Task: estimate the SCAN result for FeTaS2Te2 (P-6m2).
Answer: density of states within about 0.2 eV of the Fermi level 0.789 states/eV per atom, spin polarisation near the Fermi level -21.23 % and largest spin moment on one atom 2.462 μB

Task: estimate the BLYP result for a two-dimensional crystal of InGaSe2 (under an in-plane biaxial strain of +3%).
Answer: ionization potential 5.5 eV

Q: What does GGA-PBEsol give for HfZr4V2N7 (Cm) (+2% equibiaxial strain in (001), other strain components zero)?
A: The mean distance to the nearest neighbour is 2.159 Å, the shortest distance from Hf to its first shell of neighbours is 2.165 Å and the longest distance from Hf to its first shell of neighbours is 2.354 Å.

Q: What does r²SCAN give for D022 NbPd3 (I4/mmm) (+0.8% biaxial strain in the (100) plane)?
A: The volume is 15 Å³ per atom.
In the lab, unstrained NbPd3 (I4/mmm) shows a volume of 14.90 Å³/atom (diffraction).

Task: estimate the SevenNet-0 (machine-learned potential) result for Cu3Ga (Pm-3m) (remark: without LO-TO splitting).
Answer: top optical phonon 200 cm⁻¹

Task: estimate the PBE+D3(BJ) result for GaAlAs2 (P3m1) (at 0.5 GPa).
Answer: volume 23 Å³ per atom

Task: estimate the GGA-PBE result for tetragonal La2CoO4 (I4/mmm) (spins alternating (001) planes).
Answer: largest spin moment on one atom 1.455 μB and energy relative to the ferromagnetic start -2.95 meV per Co atom
When La2CoO4 (phase not stated) is measured, the ordered moment is 2.9 μB (single crystal, for Co, same in both magnetic phases, not corrected for zero-point reduction, neutron diffraction).

Q: What does GGA-PBE give for ScV2N2Cl (P-6m2)?
A: The density is 4.648 g/cm³, the mean distance to the nearest neighbour is 2.088 Å, the lattice constant a is 3.074 Å, the lattice constant c is 9.183 Å and the mean distance from the Cl site to its 2 nearest neighbours is 2.238 Å.

Q: What does r²SCAN give for a two-dimensional crystal of YCI (+4.5% in-plane uniaxial strain perpendicular to the shortest lattice vector)?
A: The calculated band gap is 0.0 eV.

Task: estimate the LDA result for Ruddlesden-Popper Sr2TiO4 (I4/mmm) (+1% uniaxial strain along [100]).
Answer: energy relative to the unstrained cell 0.942 meV/atom and uniaxial stress, positive in tension 2.454 GPa

Q: What does GGA-PBE give for BaTiS2H2 (Pmm2)?
A: The hole mass (harmonic mean over directions) is 0.315 m_e.

Task: estimate the GFN1-xTB (tight binding) result for hcp Sn (pressurized to 3 GPa).
Answer: volume 20 Å³ per atom
As measured, Sn (I41/amd) at ambient pressure has a volume of 27.06 Å³/atom (298 K, diffraction).